First-principles data

Compound	Symmetry	System	Functional	Remark	V/N [Å3/atom]	measured
Zn2SSe	P3m1, No. 156	-	PET-OMat-S (machine-learned potential)	-	21.9	-
MgZnTe2	P-4m2, No. 115	-	PET-OMAD-S (machine-learned potential)	-	30.6	-
NbAu7	Im-3m	-	DFT-PBE	-	18.0	-
TaNb2C3	Immm, No. 71	-	PET-OMat-S (machine-learned potential)	-	11.4	-
Al8P7As	Cm, No. 8	-	GFN1-xTB (tight binding)	-	22.8	-
W8CoNiSi2	P422, No. 89	biaxially strained by -1.5% in the (001) plane	MACE-MPA-0 (machine-learned potential)	-	14.0	-
Ti4W3IrSi8	Pm, No. 6	-	DFT-r2SCAN	-	14.3	-
CuAl2-type Zr2Ni	-	-	PET-MAD-S 1.6 (machine-learned potential)	-	18.6	volume = 18.47 Å³/atom (diffraction)
CaCdZn2O4	Amm2, No. 38	-	vdW-DF-C09	-	14.6	-
AgBiO2	R-3m, No. 166	biaxially strained by +1.5% in the (0001) plane	DFT-r2SCAN	-	18.7	-
In2AlN2As	Imm2, No. 44	-	DFT-PBEsol	-	17.1	-
KNbS2	P63/mmc, No. 194	-	DFT-PBEsol	-	19.5	volume = 19.65 Å³/atom (diffraction)
face-centered cubic tungsten	-	-	DFT-PBEsol	-	16.0	W (Im-3m): volume = 15.85 Å³/atom (298 K, diffraction)
rhombohedral Pb3P2O8	-	-	rev-vdW-DF2	-	13.6	Pb3P2O8 (C2/c): volume = 13.93 Å³/atom (diffraction)
GaInAsSb	C2/m, No. 12	under 2 GPa pressure	DFT-PBE	-	23.4	-
PZT 50/50 (Pb2ZrTiO6)	I4mm, No. 107	uniaxially strained by +2.4% along [001]	DFT-PBE	-	14.3	-
L12 Pt3Fe	Pm-3m	-	DFT (LDA)	not the ground state	14.0	volume = 14.42 Å³/atom (diffraction)
Rb2VNbO6	Fm-3m	-	PET-OMAD-S (machine-learned potential)	-	12.1	-
Ti2CrN3	C2/m, No. 12	-	PET-OMat-S (machine-learned potential)	-	9.3	-
sodium sulfide (Na2S)	Pnma, No. 62	-	PET-OMAD-S (machine-learned potential)	-	21.1	Na2S (Fm-3m): volume = 23.39 Å³/atom (diffraction)
CoCu	Pm-3m, No. 221	-	SevenNet-l3i5 (machine-learned potential)	-	11.7	-
Hf3Zr2TiN6	Cm, No. 8	uniaxially strained by +1% along [100]	DFT-PBE	-	11.6	-
Ga3P2Sb	P3m1	-	PET-OMAD-S (machine-learned potential)	-	22.7	-
tantalum diboride (TaB2)	P63/mmc, No. 194	-	DFT-PBEsol	-	9.7	TaB2 (P6/mmm): volume = 8.93 Å³/atom (diffraction)
BaSrMn2O6	Fm-3m, No. 225	-	PET-OMat-S (machine-learned potential)	not the ground state	12.3	-
CsMgF3	Pm-3m	+1.5% uniaxial strain along [111]	DFT-PBEsol	-	14.8	-
ZrTi3O8	P-4m2, No. 115	uniaxially strained by +1.5% along [001]	GFN1-xTB (tight binding)	-	11.0	-
YSc2InN4	I-4m2	-	DFT-PBEsol	-	12.3	-
Ti2AlCu	P4/mmm, No. 123	-	DFT-PBE	-	15.2	-
PbZnTe2	I4/mcm	at 4 GPa	r2SCAN+SOC	-	26.5	-
RbCsGeF6	P3m1, No. 156	-	vdW-DF	-	18.4	-
Li2PdIn	F-43m, No. 216	-	DFT-r2SCAN	-	16.1	-